NaCaBe2(BO3)2F (Cc): calculated and measured properties

Volume. Calculations give 10.16 Å³/atom with the RPA on the volume (on PBEsol's orbitals), 10.02 Å³/atom with r2SCANh and 10.08 Å³/atom with DFT (r2SCAN). Experiment gives 10.10 Å³/atom (293 K, diffraction).